Simulation summary

Task: estimate the DFT (r2SCAN) result for MoW₃NiSi₇ (space group Pmm2).
Answer: volume 15.4 Å³ per atom

Q: What does DFT-PBEsol give for MnFeCo₂Ni₄ (space group Pmm2) (in the unit cell of MnFePd₂Ni₄)?
A: The magnetic moment is 1.49 μB per atom.

Task: estimate the DFT (LDA) result for MnRhCoAl (space group P4̄3m).
Answer: magnetic moment 1.00 μB per atom

Task: estimate the DFT-PBEsol result for CuPt₃Au₃In₃ (space group P3m1).
Answer: calculated band gap 0.00 eV

Task: estimate the DFT-PBEsol result for Nb₂Ni₂In (space group P4/mbm).
Answer: formation energy -0.18 eV per atom

Q: What does HISS give for Ca₆Tl₂O (space group Fm3̄m)?
A: The lowest optical phonon at the zone centre (negative if imaginary) is -25.19 cm⁻¹.

Q: What does DFT (r2SCAN) give for ZnS (space group P6₃mc) (+3% (0001) biaxial strain, out-of-plane dimension fixed)?
A: The energy relative to the unstrained cell is 19.24 meV/atom and the mean in-plane stress, positive in tension is 5.053 GPa.

Q: What does hybrid DFT (HSE06) give for TiCu₂Al (space group P4/mmm)?
A: The density of states within about 0.2 eV of the Fermi level is 0.377 states/eV per atom, the spin polarisation near the Fermi level is 3.92 % and the largest spin moment on one atom is 0.860 μB.

Q: What does PET-OMat-S+D3(BJ) (machine-learned potential) give for LaAlSiO (space group P6₃mc)?
A: The volume is 19.3 Å³ per atom.

Task: estimate the r2SCAN+D3(BJ) result for Mo₃PtS₇Te (space group Pm) (under uniaxial strain of +2.4% in the [100] direction).
Answer: longest distance from Te to its first shell of neighbours 2.735 Å and mean transverse strain -0.458 %

Task: estimate the DFT (r2SCAN) result for LiZr₂Mo (space group P4/mmm).
Answer: calculated band gap 0.00 eV

Q: What does hybrid DFT (HSE06) give for YPd₂Al₃ (space group P6/mmm)?
A: The density of states within about 0.2 eV of the Fermi level is 0.368 states/eV per atom.

Task: estimate the DFT-PBEsol result for PuCo₂ (space group Fd3̄m) (remark: doubtful).
Answer: density 14.51 g/cm³, mean distance to the nearest neighbour 2.587 Å, lattice constant a 6.920 Å and mean distance from the Co site to its 6 nearest neighbours 2.447 Å
Experimentally, it has a density of 13.35 g/cm³ (Cu2Mg type, X-ray) and a = 7.081 Å (X-ray diffraction).

Q: What does HSE06+D3(BJ) give for SbB₂NAs₂ (space group Imm2) (under 2 GPa pressure)?
A: The density of states within about 0.2 eV of the Fermi level is 0.166 states/eV per atom.

Q: What does EAM (force field) give for TiNi₄Au (space group F4̄3m)?
A: The volume is 13.0 Å³ per atom.

Task: estimate the DFT-PBEsol result for Ta₂NbWSe₈ (space group Pmm2) (remark: doubtful: it includes the strain energy of another functional's geometry).
Answer: formation energy -0.75 eV per atom

Q: What does DFT (r2SCAN) give for Au3SiTe4 (space group I-42m)?
A: The density of states within about 0.2 eV of the Fermi level is 0.469 states/eV per atom.

Q: What does MACE-MPA-0 (machine-learned potential) give for BaSeP₂O₈ (space group C2/m) (-4.5% (001) biaxial strain, out-of-plane dimension fixed)?
A: The energy relative to the unstrained cell is 33.33 meV/atom and the mean in-plane stress, positive in tension is -8.827 GPa.

Task: estimate the PET-OMAD-S+D3(BJ) (machine-learned potential) result for In₄AlP₄As (space group R3m).
Answer: shear modulus (Hill average) 30.42 GPa, Young's modulus (Hill average) 79.82 GPa, elastic constant C11 117.7 GPa, elastic constant C12 50.05 GPa, elastic constant C13 43.19 GPa and elastic constant C33 128.4 GPa

Task: estimate the TM result for Sr₂MnWO₆ (space group P2₁/c) (remark: not the ground state; doubtful: it includes the strain energy of another functional's geometry).
Answer: formation energy -2.56 eV per atom

Task: estimate the r2SCAN+D3(BJ) result for SiCl₃ (space group R3̄).
Answer: volume 28.3 Å³ per atom

Task: estimate the DFT (r2SCAN) result for TiCo4Ni (space group F-43m) (remark: doubtful).
Answer: formation energy -0.11 eV per atom

Q: What does SOGGA give for In₂Al₄As₅Sb (space group P3m1)?
A: The elastic constant C33 is 129.1 GPa, the elastic constant C44 is 24.97 GPa, the Poisson's ratio (Hill average) is 0.293, the Vickers hardness (empirical estimate) is 4.648 GPa, the longitudinal speed of sound in a polycrystal is 4.807 km/s and the transverse speed of sound in a polycrystal is 2.603 km/s.

Task: estimate the DFT-PBEsol result for Mo₂VCr₂N₅ (space group R3m) (remark: doubtful).
Answer: magnetic moment 0.39 μB per atom

Q: What does PET-MAD-S 1.6 (machine-learned potential) give for Pd₄CuIn₅ (space group P3m1) (under biaxial strain of -2% in the (0001) plane)?
A: The energy relative to the unstrained cell is 3.456 meV/atom and the mean in-plane stress, positive in tension is -1.583 GPa.

Q: What does hybrid DFT (HSE06) give for Zr₂Ta₃Cr (space group R3̄m)?
A: The calculated band gap is 0.00 eV.

Q: What does DFT-PBEsol give for Cs₂Ag₂HfSe₄ (space group C222)?
A: The formation energy is -0.99 eV per atom.

Q: What does BLYP give for SiS₂ (space group P6₃22)?
A: The volume is 30.8 Å³ per atom.
In the lab, SiS2 (I-42d) shows a volume of 21.34 Å³/atom (diffraction).

Q: What does rev-vdW-DF2 give for C₂N₂ (space group Pbca) (under 2 GPa pressure)?
A: The volume is 13.9 Å³ per atom.

Q: What does PBEsol+DMFT give for MnNi₅Fe₂ (space group I4/mmm)?
A: The largest lasting moment of a d shell in the paramagnet is 3.373 μB and the largest instantaneous moment of a d shell is 3.565 μB.

Task: estimate the DFT (r2SCAN) result for In4N3P (space group R3m).
Answer: calculated band gap 0.00 eV

Q: What does hybrid DFT (HSE06) give for SrPbO2 (space group P-3m1)?
A: The calculated smallest direct gap is 1.618 eV.